{"formula": "tricobalt tetroxide", "sg": "Fd-3m", "xc": "HSEsol", "spin contribution to the Co magnetic moment [μB]": 2.44, "expt.": "ordered moment = 3.02 μB (normal spinel, for Co)"}
{"formula": "stannite-type CCoTS", "case": "at the r2SCAN geometry", "xc": "PBEsol with its own U and V", "spin contribution to the Co magnetic moment [μB]": 2.46}
{"formula": "dicobalt silicide", "sg": "Pnma", "xc": "revPBE+D3", "spin contribution to the Co magnetic moment [μB]": 0.31}
{"formula": "Co2FeGa", "sg": "Fm-3m", "xc": "r2SCAN+D3", "spin contribution to the Co magnetic moment [μB]": 1.31, "spin contribution to the Fe magnetic moment [μB]": 2.94}
{"formula": "Heusler Co2FeGe", "xc": "DFT (PBE)", "spin contribution to the Co magnetic moment [μB]": 1.41, "spin contribution to the Fe magnetic moment [μB]": 2.87, "expt.": "ordered moment = 2.56 μB (for Fe, 5 K, powder neutron diffraction)"}
{"formula": "cubic CoSe2", "sg": "Pa-3", "xc": "rev-vdW-DF2", "spin contribution to the Co magnetic moment [μB]": 0.09}
{"formula": "Heusler Co2MnSi", "xc": "r2SCAN meta-GGA", "spin contribution to the Co magnetic moment [μB]": 1.08, "spin contribution to the Mn magnetic moment [μB]": 3.08, "expt.": "ordered moment = 0.75 μB (Heusler, for Co), ordered moment = 3.57 μB (Heusler, for Mn)"}
{"formula": "trirutile cobalt antimonate", "xc": "HSE06 hybrid DFT", "spin contribution to the Co magnetic moment [μB]": 2.63, "expt.": "ordered moment = 3.3 μB (powder, for Co, neutron diffraction)"}
{"formula": "Na7Co2O6", "sg": "C2/c", "xc": "vdW-DF3-opt2", "spin contribution to the Co magnetic moment [μB]": 2.34, "spin contribution to the O magnetic moment [μB]": 0.27}
{"formula": "CoB", "sg": "Pnma", "xc": "BLYP", "spin contribution to the Co magnetic moment [μB]": 0.00}
{"formula": "Co4Nb2O9", "sg": "P-3c1", "xc": "r2SCAN+D3", "remark": "D3 may have made this false", "spin contribution to the Co magnetic moment [μB]": 2.53, "expt.": "ordered moment = 2.32 μB (trigonal, for Co, neutron diffraction)"}
{"formula": "brownmillerite Sr2Co2O5", "sg": "Ima2", "xc": "r2SCAN+D4", "spin contribution to the Co magnetic moment [μB]": 2.70, "spin contribution to the O magnetic moment [μB]": 0.30, "expt.": "ordered moment = 3.12 μB (for Co, give or take 0.13, the larger of two, on the octahedral site, at 10 K, by neutron diffraction, on a powder)"}
{"formula": "linnaeite (tricobalt tetrasulfide)", "xc": "r2SCAN meta-GGA", "spin contribution to the Co magnetic moment [μB]": 2.00}
{"formula": "cobalt phosphorus trisulfide", "sg": "C2/m", "xc": "B3LYP", "remark": "it relaxed far from the starting structure", "spin contribution to the Co magnetic moment [μB]": 2.57, "expt.": "ordered moment = 3.5 μB (monoclinic layered, single crystal, for Co, 10 K, single-crystal neutron diffraction)"}
{"formula": "BaCoF4", "sg": "Cmc21", "xc": "PBE0", "spin contribution to the Co magnetic moment [μB]": 2.63, "expt.": "ordered moment = 3.4 μB (for Co, 4.7 K)"}
{"formula": "Co2B", "sg": "I4/mcm", "xc": "DFT (PBEsol)", "spin contribution to the Co magnetic moment [μB]": 0.94, "expt.": "ordered moment = 0.8 μB (tetragonal CuAl2-type, for Co)"}